1. AgGe2P3 (Imm2): a learned potential, on a structure that the potential relaxed and DFT didn't V<sub>MLIP</sub> (MLIP-relaxed geometry, not DFT-relaxed) 20.52 Å^3/atom, energy of formation ΔE<sub>f</sub> from a machine-learned interatomic potential at the geometry optimized with that potential rather than DFT 0.023 eV atom⁻¹, MLIP energy above competing phases (MLIP-relaxed structure, no DFT relaxation) 58 meV/atom
2. CoPd<sub>5</sub>SnS<sub>2</sub> (No. 119): a learned potential, on a structure that the potential relaxed and DFT didn't V<sub>MLIP</sub> (MLIP-relaxed geometry, not DFT-relaxed) 15.56 Å^3/atom, energy of formation ΔE<sub>f</sub> from a machine-learned interatomic potential at the geometry optimized with that potential rather than DFT -0.398 eV atom⁻¹, MLIP energy above competing phases (MLIP-relaxed structure, no DFT relaxation) 90 meV/atom
3. NaPb<sub>2</sub>BiTeSe<sub>3</sub> (No. 47): a learned potential, on a structure that the potential relaxed and DFT didn't V<sub>MLIP</sub> (MLIP-relaxed geometry, not DFT-relaxed) 28.11 Å^3/atom, energy of formation ΔE<sub>f</sub> from a machine-learned interatomic potential at the geometry optimized with that potential rather than DFT -0.529 eV atom⁻¹, MLIP energy above competing phases (MLIP-relaxed structure, no DFT relaxation) 65 meV/atom
4. Cu<sub>3</sub>VS<sub>3</sub> (No. 1): a learned potential, on a structure that the potential relaxed and DFT didn't V<sub>MLIP</sub> (MLIP-relaxed geometry, not DFT-relaxed) 15.96 Å^3/atom, energy of formation ΔE<sub>f</sub> from a machine-learned interatomic potential at the geometry optimized with that potential rather than DFT -0.498 eV atom⁻¹, MLIP energy above competing phases (MLIP-relaxed structure, no DFT relaxation) 99 meV/atom
5. La2TeO6 (P212121): a learned potential, on a structure that the potential relaxed and DFT didn't V<sub>MLIP</sub> (MLIP-relaxed geometry, not DFT-relaxed) 14.86 Å^3/atom, energy of formation ΔE<sub>f</sub> from a machine-learned interatomic potential at the geometry optimized with that potential rather than DFT -2.828 eV atom⁻¹, MLIP energy above competing phases (MLIP-relaxed structure, no DFT relaxation) -181 meV/atom
6. antimony(III,V) oxide (No. 5): a learned potential, on a structure that the potential relaxed and DFT didn't V<sub>MLIP</sub> (MLIP-relaxed geometry, not DFT-relaxed) 14.99 Å^3/atom, energy of formation ΔE<sub>f</sub> from a machine-learned interatomic potential at the geometry optimized with that potential rather than DFT -1.404 eV atom⁻¹, MLIP energy above competing phases (MLIP-relaxed structure, no DFT relaxation) 196 meV/atom; vs lab value: Sb2O4 (phase not stated): formation enthalpy -907.5 kJ/mol (298 K); SbO2 (Pna21): volume 12.90 Å³/atom (diffraction)
7. Y2Cu3O6 (C2/m): a learned potential, on a structure that the potential relaxed and DFT didn't V<sub>MLIP</sub> (MLIP-relaxed geometry, not DFT-relaxed) 11.45 Å^3/atom, energy of formation ΔE<sub>f</sub> from a machine-learned interatomic potential at the geometry optimized with that potential rather than DFT -2.173 eV atom⁻¹, MLIP energy above competing phases (MLIP-relaxed structure, no DFT relaxation) 57 meV/atom
8. Mn<sub>2</sub>Be<sub>15</sub>Al<sub>2</sub> (No. 187): a learned potential, on a structure that the potential relaxed and DFT didn't V<sub>MLIP</sub> (MLIP-relaxed geometry, not DFT-relaxed) 8.85 Å^3/atom, energy of formation ΔE<sub>f</sub> from a machine-learned interatomic potential at the geometry optimized with that potential rather than DFT -0.097 eV atom⁻¹, MLIP energy above competing phases (MLIP-relaxed structure, no DFT relaxation) 0.0 meV/atom
9. HfZnSi<sub>2</sub> (No. 63): a learned potential, on a structure that the potential relaxed and DFT didn't V<sub>MLIP</sub> (MLIP-relaxed geometry, not DFT-relaxed) 16.43 Å^3/atom, energy of formation ΔE<sub>f</sub> from a machine-learned interatomic potential at the geometry optimized with that potential rather than DFT -0.104 eV atom⁻¹, MLIP energy above competing phases (MLIP-relaxed structure, no DFT relaxation) 332 meV/atom
10. Co<sub>4</sub>Zn (No. 87): a learned potential, on a structure that the potential relaxed and DFT didn't V<sub>MLIP</sub> (MLIP-relaxed geometry, not DFT-relaxed) 11.27 Å^3/atom, energy of formation ΔE<sub>f</sub> from a machine-learned interatomic potential at the geometry optimized with that potential rather than DFT 0.015 eV atom⁻¹, MLIP energy above competing phases (MLIP-relaxed structure, no DFT relaxation) 48 meV/atom
11. Cs<sub>4</sub>SiI<sub>3</sub> (No. 217): a learned potential, on a structure that the potential relaxed and DFT didn't V<sub>MLIP</sub> (MLIP-relaxed geometry, not DFT-relaxed) 50.90 Å^3/atom, energy of formation ΔE<sub>f</sub> from a machine-learned interatomic potential at the geometry optimized with that potential rather than DFT -1.313 eV atom⁻¹, MLIP energy above competing phases (MLIP-relaxed structure, no DFT relaxation) 59 meV/atom
12. SbBO<sub>4</sub> (No. 82): a learned potential, on a structure that the potential relaxed and DFT didn't V<sub>MLIP</sub> (MLIP-relaxed geometry, not DFT-relaxed) 12.77 Å^3/atom, energy of formation ΔE<sub>f</sub> from a machine-learned interatomic potential at the geometry optimized with that potential rather than DFT -1.842 eV atom⁻¹, MLIP energy above competing phases (MLIP-relaxed structure, no DFT relaxation) 161 meV/atom